- WSiC2 (space group P3m1), neutral W vacancy, 36-atom cell: MS2 density of states within about 0.4 eV of the Fermi level 0.328 states/eV per atom
- monoclinic HfO2 (space group P21/c), (001) surface, 7.8 Å film: DFT-PBE (remark: doubtful: it includes the strain energy of another functional's geometry) surface energy 1.45 J/m2
- hexagonal molybdenum(VI) oxide (space group #191): PET-OMat-S (machine-learned potential) highest zone-centre vibration of the computed cell 849.2 cm⁻¹
- tetragonal zinc tin oxide (ZnSn3O4) (space group #99): rev-vdW-DF2 lattice constant a 3.869 Å, lattice constant c 9.442 Å, density 5.704 g/cm³, mean distance to the nearest neighbour 2.157 Å, mean distance from Zn to its 4 nearest neighbours 2.007 Å
- AgNO2 (space group Imm2), sheet, 3 layers: rev-vdW-DF2 cleavage energy 0.42 J/m2
- BaAlBO3F2 (space group P-62c), neutral Ba vacancy, 48-atom cell: DFT-r2SCAN mean outward shift of the defect site's first shell of neighbours 0.109 Å, largest shift of a host atom 0.136 Å
- Sb4Se3Te3 (space group Cm): r2SCAN+D3(BJ) lattice constant a 20.21 Å, lattice constant b 4.152 Å, lattice constant c 7.189 Å, density 6.137 g/cm³, mean distance to the nearest neighbour 2.914 Å, β of the conventional cell 96.84 °
- triclinic potassium iodate: DFT-PBE lattice constant a 7.796 Å, lattice constant b 7.801 Å, lattice constant c 7.811 Å; vs expt.: a = 7.744, b = 7.718, c = 7.733 Å (on the paper's own axes)
- FeCo2Pd (space group P4mm), (110) surface, 5.6 Å film: PET-OMat-S (machine-learned potential) surface energy 2.07 J/m2
- tetragonal La-Pd-Cd compound La2Pd2Cd(101) surface (space group #127), 5.3 Å slab: DFT-PBEsol surface energy 1.12 J/m2
- orthorhombic Sr-Zr-Pd-Ga compound SrZrPd4Ga4 (space group #35), Ag atom occupying a Pd lattice site (AgPd) (site 2 of 3), substitution level 1/12: DFT-PBE lattice constant a 5.896 Å, lattice constant b 5.901 Å, lattice constant c 10.93 Å, mean distance from the doped site to its 5 nearest neighbours 2.693 Å, change in volume per atom 0.710 %
- hexagonal Fe-Sn compound Fe3Sn(0001) surface (space group #194), 8.5 Å slab: DFT-r2SCAN work function 4.57 eV
- tetragonal Co-Cu-Al compound CoCuAl2(110) surface (space group #123), 6.1 Å slab: DFT-PBEsol density of states within about 0.2 eV of the Fermi level 0.660 states/eV per atom
- orthorhombic copper gold telluride (CuAuTe) (space group #63), (010) face, 4.4 Å slab: DFT (LDA) density of states within about 0.2 eV of the Fermi level 0.243 states/eV per atom
- rhombohedral Be3ZnSSe3 (space group #160): r2SCAN+rVV10 mean electron effective mass 0.39 m_e
- orthorhombic ordered Si0.5Ge0.5(010) surface (space group #44), hydrogen-terminated film, 3.9 Å thick: DFT-PBE electron affinity 2.93 eV